orthorhombic B2NbV [Pmc21] by HSE06 hybrid DFT → average DOS within approximately ±0.2 eV of the Fermi level 0.171 states/eV per atom
K2CdThTe4 [P2/m] by r2SCAN meta-GGA → average nearest-neighbor distance at the 6-coordinate K site 3.540 Å
monoclinic Fe3Pt6ScZr2 [C2/m] by DFT-LDA → magnetization M 0.54 Bohr magnetons per atom
NbRh [P4/mmm] by r2SCAN meta-GGA → average volume per atom 15.6 Å³/atom; vs expt.: volume = 15.38 Å³/atom (diffraction)
trigonal Hf3PtSe8 [P-3m1] by r²SCAN+SOC (remark: doubtful: it includes the strain energy of another functional's geometry) → E_form -1.27 eV per atom
trigonal C2Zr3 [P-3m1], biaxially strained by -1.5% in the (11-20) plane by PET-MAD-S 1.6 (machine-learned potential) → average volume per atom 15.6 Å³/atom
monoclinic C3N2Nb6 [C2/m] by WC → computed energy band gap 0.00 eV
tetragonal BaHfN2 [P4/nmm] by MS-B86bl → computed lowest direct band-gap energy E_dir 1.452 eV; vs expt.: smallest direct gap = 2.18 eV (298 K, diffuse reflectance)
L12 AlCu3 by PET-OMAD-S (machine-learned potential) → average volume per atom 12.0 Å³/atom
tetragonal GaGeMn [P4/nmm], under uniaxial strain of -0.8% in the [100] direction by MACE-MPA-0 (machine-learned potential) → average volume per atom 14.9 Å³/atom
hexagonal LiTe2V [P63/mmc] by PET-OMat-S (machine-learned potential) → min. optical phonon freq. at Γ (imag. as negative) 34.12 1/cm
tetragonal CoMn4Pd [P4/mmm] by MACE-MPA-0 (machine-learned potential) (remark: without LO-TO splitting) → highest Γ-point phonon frequency 192 1/cm
tetragonal ordered Ba0.5Sr0.5WO4 [I-4m2] by r²SCAN+rVV10 → average volume per atom 17.9 Å³/atom
scheelite-type LuVO4 [I41/a], at 5 GPa by HSE06 hybrid DFT (remark: without LO-TO splitting) → highest Γ-point phonon frequency 890 1/cm; vs expt.: LuVO4 (I41/a) at ambient pressure: highest zone-centre phonon = 830 cm⁻¹ (Raman)
tetragonal In2RhZn [P4/mmm] by DFT-LDA → average DOS within approximately ±0.2 eV of the Fermi level 0.352 states/eV per atom, mean carrier speed at the Fermi energy 6.747 10⁵ m/s
monoclinic ordered In0.75Al0.25P0.5Sb0.5 [Cm] by r2SCAN meta-GGA → theoretical density 4.908 g cm⁻³, average nearest-neighbor distance 2.564 Å, lattice parameter a 14.39 Å, lattice parameter b 4.308 Å, c lattice constant 7.508 Å, conventional unit cell angle β 100.3 deg